First-principles data

Sc2S2Te (Immm) by GGA-PBEsol => formation energy -1.72 eV per atom
hexagonal Lu1 Ni1 Zn4 (#187) by OFR2 => formation energy -0.33 eV per atom
LaNi2B2 (C2/c) by GGA-PBEsol => resistivity at 300 K 56.3 μΩ cm
hexagonal Mg2 S3 Zn1 (#193), on the lattice of Mg2ZnSe3 by HSE06+BSE => refractive index at 589 nm with excitons 2.654
delafossite AgAlO2 (R-3m), +0.8% biaxial strain in the (0001) plane by HSE => calculated band gap 2.84 eV [experiment: unstrained AgAlO2 (3-layer polytype, R-3m): band gap = 3.2 eV (powder, diffuse reflectance)]
tetragonal Mo1 Ni1 (#123) by HSE => volume 12.7 Å³ per atom
HfCu2Zn (P4/mmm), on the lattice of HfIr2Zn by r²SCAN => mean distance to the nearest neighbour 2.727 Å, mean distance from the Cu site to its 12 nearest neighbours 2.804 Å
rhombohedral Ba1 Cu3 (#166) by r2SCAN+SOC => formation energy -0.03 eV per atom